MnFePtPd [P4mm, No. 99] / MACE-MPA-0 (machine-learned potential) (remark: not the ground state) / elastic stiffness constant C<sub>44</sub> 103.1 GPa
Sr2HfTaO6 [P4/mmm] / MACE-MPA-0 (machine-learned potential) / elastic stiffness constant C<sub>44</sub> 60.07 GPa
NiAgPt<sub>2</sub> [R-3m, No. 166] / MACE-MPA-0 (machine-learned potential) / elastic stiffness constant C<sub>44</sub> 45.66 GPa / Poisson's ratio from the Hill-averaged bulk and shear moduli 0.350 / aggregate compressional wave velocity V<sub>P</sub> 4.184 km/s / shear sound speed (polycrystalline) 2.012 km/s / Debye temperature from elastic constants 273.1 K
Co2NiCu [R3m] / MACE-MPA-0 (machine-learned potential) / elastic stiffness constant C<sub>44</sub> 73.40 GPa / Poisson's ratio from the Hill-averaged bulk and shear moduli 0.291 / aggregate compressional wave velocity V<sub>P</sub> 5.763 km/s / shear sound speed (polycrystalline) 3.128 km/s / Debye temperature from elastic constants 464.2 K
In<sub>3</sub>P<sub>2</sub>Sb [I-4m2, No. 119] / MACE-MPA-0 (machine-learned potential) / elastic stiffness constant C<sub>44</sub> 30.06 GPa / Poisson's ratio from the Hill-averaged bulk and shear moduli 0.323 / empirical-model Hv 3.396 GPa / aggregate compressional wave velocity V<sub>P</sub> 4.168 km/s / shear sound speed (polycrystalline) 2.133 km/s / Debye temperature from elastic constants 230.0 K
Cd5HgZn2Se8 [P3m1] / Stillinger-Weber (force field) / elastic stiffness constant C<sub>44</sub> 24.02 GPa
Pb3GeS4 [P4/mmm] / DFT (LDA) / elastic stiffness constant C<sub>44</sub> 21.95 GPa / Poisson's ratio from the Hill-averaged bulk and shear moduli 0.261 / aggregate compressional wave velocity V<sub>P</sub> 3.989 km/s / shear sound speed (polycrystalline) 2.269 km/s / Debye temperature from elastic constants 263.5 K
Sr<sub>3</sub>Hf<sub>2</sub>TaO<sub>9</sub> [P4/mmm, No. 123] / MACE-MPA-0 (machine-learned potential) / elastic stiffness constant C<sub>44</sub> 68.51 GPa / Poisson's ratio from the Hill-averaged bulk and shear moduli 0.274 / aggregate compressional wave velocity V<sub>P</sub> 6.160 km/s / shear sound speed (polycrystalline) 3.435 km/s / Debye temperature from elastic constants 473.2 K
6H-ZnS [P63mc] / PET-OMat-S (machine-learned potential) / elastic stiffness constant C<sub>44</sub> 30.45 GPa / Poisson's ratio from the Hill-averaged bulk and shear moduli 0.289 / aggregate compressional wave velocity V<sub>P</sub> 5.391 km/s / shear sound speed (polycrystalline) 2.935 km/s / Debye temperature from elastic constants 357.9 K; vs measured: ZnS (F-43m): Poisson's ratio 0.32 (295 K, Voigt-Reuss-Hill average of measured elastic constants); ZnS (phase not stated): Debye temperature 310 K; ZnS (sphalerite, F-43m): longitudinal speed of sound 5.36 km/s, transverse speed of sound 2.56 km/s
wurtzite indium monoantimonide / PET-MAD-S 1.6+D3(BJ) (machine-learned potential) / elastic stiffness constant C<sub>44</sub> 16.32 GPa / Poisson's ratio from the Hill-averaged bulk and shear moduli 0.304 / empirical-model Hv 3.073 GPa / aggregate compressional wave velocity V<sub>P</sub> 3.559 km/s / shear sound speed (polycrystalline) 1.887 km/s / Debye temperature from elastic constants 193.1 K; vs measured: InSb (F-43m): longitudinal speed of sound 3.4 km/s, transverse speed of sound 1.91 km/s (293 K); InSb (sphalerite, F-43m): Poisson's ratio 0.27, Knoop hardness 2.2 GPa (25 g load); InSb (zincblende, F-43m): Debye temperature 203 K (300 K)
rock-salt YBi [Fm-3m] / DFT-PBE / elastic stiffness constant C<sub>44</sub> 19.75 GPa / Poisson's ratio from the Hill-averaged bulk and shear moduli 0.267 / aggregate compressional wave velocity V<sub>P</sub> 3.526 km/s / shear sound speed (polycrystalline) 1.987 km/s / Debye temperature from elastic constants 207.9 K
Pd<sub>6</sub>GeSi<sub>2</sub> [P-6, No. 174] / PET-MAD-S 1.6 (machine-learned potential) / elastic stiffness constant C<sub>44</sub> 71.82 GPa / Poisson's ratio from the Hill-averaged bulk and shear moduli 0.383 / aggregate compressional wave velocity V<sub>P</sub> 4.730 km/s / shear sound speed (polycrystalline) 2.058 km/s / Debye temperature from elastic constants 284.2 K
ordered InCl<sub>0.25</sub>I<sub>0.75</sub> [P3m1, No. 156] / DFT (LDA) (remark: doubtful) / elastic stiffness constant C<sub>44</sub> 9.81 GPa / Poisson's ratio from the Hill-averaged bulk and shear moduli 0.336
Cu<sub>2</sub>CoMnO<sub>4</sub> [I-4m2, No. 119] / PET-OMat-S (machine-learned potential) (remark: doubtful: it relaxed to a cell whose proportions differ from the given one's by over 8%) / elastic stiffness constant C<sub>44</sub> 35.94 GPa / Poisson's ratio from the Hill-averaged bulk and shear moduli 0.348 / aggregate compressional wave velocity V<sub>P</sub> 5.444 km/s / shear sound speed (polycrystalline) 2.631 km/s / Debye temperature from elastic constants 402.2 K
ZrTaSi2 [R-3m] / PET-MAD-S 1.6 (machine-learned potential) / elastic stiffness constant C<sub>44</sub> 110.7 GPa / Poisson's ratio from the Hill-averaged bulk and shear moduli 0.326 / aggregate compressional wave velocity V<sub>P</sub> 5.284 km/s / shear sound speed (polycrystalline) 2.686 km/s / Debye temperature from elastic constants 342.3 K
titanium(III) nitride (TiN), lattice fixed to that of InN / WC / elastic stiffness constant C<sub>44</sub> 115.7 GPa / Poisson's ratio from the Hill-averaged bulk and shear moduli 0.129; vs measured: unstrained TiN (cubic, Fm-3m): Poisson's ratio 0.19